Task: estimate the SevenNet-0 (machine-learned potential) result for neutral Va_Fe in Fe2CoAl intermetallic [P4/mmm] (32-atom host supercell, chemical potentials taken from the elemental phases).
Answer: formation energy E_f 1.26 eV

Q: What does GGA-PBEsol give for O_N (site 3 of 3) in ordered Sc0.8Al0.2N [R-3m] (1-in-20 replacement)?
A: The lattice constant a is 3.104 Å, the c-axis length is 37.89 Å, the average nearest-neighbor distance at the 6-coordinate dopant site is 2.241 Å and the volume change per atom is -0.357 %.

Task: estimate the r²SCAN result for ordered TiPtSi0.5Ge0.5 [P-4m2] (remark: doubtful).
Answer: static relative permittivity 22.0

Task: estimate the GGA-PBE result for a (11-20)-oriented surface of CoFe intermetallic [P-6m2] (film thickness 6.2 Å) (remark: doubtful).
Answer: average DOS within approximately ±0.2 eV of the Fermi level 1.098 states/eV per atom and spin polarization near E_F -72.54 %

Q: What does MEAM (force field) give for the L12 FePd3(111) surface (film thickness 4.5 Å)?
A: The surface energy γ is 1.77 J/m^2.

Q: What does GGA-PBE give for Ga_Sn (site 1 of 2) in HfSn2GeO8 [Cmm2] (1-in-4 replacement)?
A: The lattice constant a is 6.676 Å, the lattice constant b is 6.729 Å, the c-axis length is 6.259 Å, the average nearest-neighbor distance at the 6-coordinate dopant site is 2.038 Å and the volume change per atom is -1.656 %.

Task: estimate the GGA-PBEsol result for TiGeN2O [Cc] (remark: doubtful).
Answer: electron effective mass m* 2.09 m₀

Q: What does RPBE give for RhCo [P-6m2] (remark: doubtful: it includes the strain energy of another functional's geometry)?
A: The ΔH_f is 0.03 eV atom⁻¹.

Q: What does GGA-PBEsol give for the (100) surface of FeCoAs2 [Pmn21] (5.1 Å film) (remark: doubtful)?
A: The work function is 4.87 eV.

Task: estimate the r²SCAN result for N_B in ThB2C [R-3m] (1-in-12 replacement).
Answer: average DOS within approximately ±0.4 eV of the Fermi level 0.284 states/eV per atom

Task: estimate the GGA-PBEsol result for neutral Va_O in rutile vanadium dioxide [P42/mnm] (24-atom supercell, O-rich conditions).
Answer: formation energy E_f 3.91 eV

Task: estimate the MACE-MPA-0+D3(BJ) (machine-learned potential) result for SnHfGeSiO8 [Pm].
Answer: ΔH_f -2.52 eV atom⁻¹

Task: estimate the GGA-PBEsol result for the beta-lutetium pyrosilicate(110) surface (film thickness 10.6 Å).
Answer: ionization potential 6.65 eV

Q: What does GGA-PBE give for a neutral Pt vacancy (next to 2 Ge, 4 Pd and 4 Si) in Pd2Pt2GeSi3 [Pm] (32-atom cell, from the pure elements)?
A: The formation energy E_f is 2.07 eV.

Q: What does GGA-PBEsol give for HfThSi2O8 [I-4m2]?
A: The mean atomic volume is 12.0 Å³/atom.

Task: estimate the GGA-PBEsol result for the (110) surface of TiNbCu4 [Amm2] (5.7 Å film).
Answer: average DOS within approximately ±0.2 eV of the Fermi level 0.763 states/eV per atom

Task: estimate the GGA-PBEsol result for a (100)-oriented surface of MnFeCo intermetallic [Fmm2] (film thickness 4.1 Å) (remark: doubtful).
Answer: net spin moment 2.20 μB per atom

Q: What does r2SCAN+D3(BJ) give for Br_Te in ordered HfS0.5SeTe0.5 [P3m1] (x_Br = 25%) (remark: doubtful)?
A: The average DOS within approximately ±0.4 eV of the Fermi level is 0.189 states/eV per atom.

Q: What does PET-OMAD-S (machine-learned potential) give for a neutral Hf vacancy (6-fold site) in Hf3Si2 [P4/mbm] (30-atom cell, Hf-rich)?
A: The formation energy E_f is 3.85 eV.

Q: What does PBE+D3(BJ) give for ScSbSeTe2 [R3m]?
A: The ΔH_f is -0.80 eV atom⁻¹.

Task: estimate the GGA-PBEsol result for the (010) surface of monoclinic CoGe [C2/m] (9.3 Å film).
Answer: average DOS within approximately ±0.2 eV of the Fermi level 0.842 states/eV per atom

In experiments on TiO2 (rutile, P42/mnm), the mean surface energy is 2.2 J/m² (surface enthalpy).
Q: What does GGA-PBEsol give for the titania(001) surface [Pnma] (film thickness 18.1 Å)?
A: The surface energy γ is 0.79 J/m^2.

Experimentally, PtS (P42/mmc) has a volume of 18.36 Å³/atom (diffraction).
Q: What does PET-MAD-S 1.6 (machine-learned potential) give for cooperite (platinum monosulfide)?
A: The mean atomic volume is 18.6 Å³/atom.

Q: What does MEAM (force field) give for the (001) surface of NiAl2 [Immm] (4.0 Å film)?
A: The surface energy γ is 1.09 J/m^2.

Task: estimate the GGA-PBE result for CaPd2Si2 [Fmmm].
Answer: average DOS within approximately ±0.4 eV of the Fermi level 0.510 states/eV per atom

Q: What does GGA-PBEsol give for the (11-20) surface of ScAlCTe [R3m] (11.4 Å film)?
A: The ionization potential is 4.39 eV.

Task: estimate the GGA-PBE result for Ba6Sr6Pb4SO3 [Fmm2].
Answer: ρ_calc 5.578 g cm⁻³, average nearest-neighbor distance 2.886 Å, lattice constant a 10.97 Å, lattice constant b 11.15 Å, c-axis length 21.98 Å and mean nearest-neighbour (NN) distance of oxygen for a coordination number of 6 2.705 Å

As measured, bulk W0.5Mo0.5S2 (alloy, P63/mmc) has a smallest direct gap of 1.86 eV (300 K, A exciton transition energy, exciton binding not added).
Task: estimate the HSE06@PBE result for a two-dimensional (2D) nanosheet of ordered W0.5Mo0.5S2 [Cm] (1L).
Answer: computed E_g^dir 2.372 eV

Task: estimate the DFT-LDA result for a (010)-oriented surface of lithium chromium oxide (Li2CrO3) [Cc] (film thickness 12.7 Å).
Answer: work function 4.97 eV

Task: estimate the DFT-LDA result for Co2PdNi3 intermetallic [P3m1] (-3% biaxial strain in the (0001) plane).
Answer: average DOS within approximately ±0.4 eV of the Fermi level 1.226 states/eV per atom, spin polarization near E_F -58.20 % and largest single-site spin moment (m_max) 1.686 Bohr magnetons

Task: estimate the GGA-PBE result for a (11-20)-oriented surface of indium scandium selenide (InScSe3) [P63/mmc] (film thickness 8.6 Å).
Answer: ionization potential 5.26 eV

Q: What does r²SCAN give for Cs_Rb in rubidium zinc arsenide (RbZn4As3) [P4/mmm] (1-in-4 replacement)?
A: The substitution energy is -0.08 eV.